* V$_{2}$Mo [Fmmm]: DFT-LDA density of states N(E) averaged over approximately E$_{F}$ ± 0.2 eV 1.136 states/eV per atom, Fermi-surface average of v$_{F}$ 4.411 10⁵ m/s
* LaAgCdSb$_{2}$ [P3m1], at 3 GPa: GGA-PBEsol (remark: without LO-TO splitting) top zone-centre optical mode 161 cm^-1
* ordered W$_{0.25}$Mo$_{0.75}$S$_{1.5}$Te$_{0.5}$ [P3m1], +1.2% biaxial strain in the (0001) plane: r²SCAN+rVV10 lowest zone-centre optic mode frequency (negative when imaginary) 17.50 cm^-1
* ordered Mg$_{0.4}$Cd$_{0.6}$S [R3m], +1.5% biaxial strain in the (0001) plane: HSE theoretical minimum direct band gap 2.678 eV
* NbGa [Cmcm]: MACE-MPA-0 (machine-learned potential) lowest zone-centre optic mode frequency (negative when imaginary) 84.17 cm^-1
* tetragonal WO$_{3}$ [P4/ncc], +1.5% uniaxial strain along [110]: HSE V/N 14 Å^3/atom [experiment: unstrained WO3 (P4/ncc): volume 13.74 Å³/atom (diffraction)]
* K$_{2}$NaBi [F$\bar{4}$3m]: GGA-PBEsol (remark: doubtful: two programs disagree under PBEsol; without LO-TO splitting) top zone-centre optical mode 135 cm^-1
* CoNiAg [Imm2], on the lattice of CoNiCu: GAM density of states N(E) averaged over approximately E$_{F}$ ± 0.2 eV 1.233 states/eV per atom, Fermi-surface average of v$_{F}$ 2.302 10⁵ m/s, spin polarization near E$_{F}$ -79.62 %, largest single-site spin moment (m$_{max}$) 1.795 μ_B